Computed values

r2SCAN+rVV10 predicts that H2O5Si2 in P21, #4 has an atomic volume of 11.5 Å³/atom.

r2SCAN+U gives Ba2EuNiO9Ta2 in I4/mmm, #139 an atomic volume of 13.3 Å³/atom.

r2SCAN+U gives FeLiO2 in P21, #4 an atomic volume of 11.5 Å³/atom.

r²SCAN predicts that As2Mn2OSr2 in P21/m, #11 has an atomic volume of 23.0 Å³/atom.

GGA-PBE gives BBeO3 in P2/c, #13 an atomic volume of 9.2 Å³/atom.

r2SCAN+U gives Co2CsO4 in I-4, #82 an atomic volume of 19.3 Å³/atom.

r2SCAN+U gives Cr3NaO8 in C2/m, #12 an atomic volume of 13.1 Å³/atom.

r2SCAN+rVV10 gives Li3ZnInSi2 in Pmm2 an atomic volume of 16.4 Å³/atom.

r²SCAN predicts that SiOS in R-3 has an atomic volume of 21.4 Å³/atom.

GGA-PBE predicts that AcBe2Ir2 in Fddd, #70 has an atomic volume of 17.6 Å³/atom.

r²SCAN gives Th3SnGe in Cmmm an atomic volume of 28.6 Å³/atom.

rev-vdW-DF2 gives CdInS2Cl in P3m1 an atomic volume of 24.7 Å³/atom.

r2SCAN+rVV10 gives MnRu4Sb2Ti in P4/mmm, #123 an atomic volume of 15.0 Å³/atom.

r2SCAN+U gives F6Mn2V in P42/m, #84 an atomic volume of 20.5 Å³/atom.

GGA-PBE predicts that AlMnSi in P4/mmm, #123 has an atomic volume of 12.2 Å³/atom.

GGA-PBE gives NiAs-type IrSn in P63/mmc an atomic volume of 19.9 Å³/atom. Experiment gives it a volume of 19.05 Å³/atom (diffraction).